GFN1-xTB (tight binding) run on Ga5NPAs3 (Cm) finished: volume = 21.0 A^3/atom
r2SCAN+rVV10 run on Y4Pt4Ga (C2/m) finished: volume = 21.4 A^3/atom
DFT (PBEsol) run on NaAlSi (P4/nmm), under biaxial strain of +1% in the (001) plane finished: volume = 20.8 A^3/atom; vs experimental value: unstrained NaAlSi (P4/nmm): volume 21.03 Å³/atom (diffraction)
HSE12s run on europium dicarbide (C2/c) finished: volume = 18.8 A^3/atom
DFT (PBEsol) run on Ti2TaNbNi2Al10 (I4/mmm) finished: volume = 15.0 A^3/atom
DFT (PBEsol) run on rocksalt terbium monotelluride, under biaxial strain of -1% in the (110) plane finished: volume = 28.7 A^3/atom; vs experimental value: unstrained TbTe (Fm-3m): volume 28.89 Å³/atom (diffraction)
optPBE-vdW run on ordered In0.5Ga0.5P0.5Sb0.5 (P2221) finished: volume = 28.5 A^3/atom
PET-OMat-S (machine-learned potential) run on TaV2Nb2Si10 (I4/mmm), external pressure of 2.5 GPa finished: volume = 13.8 A^3/atom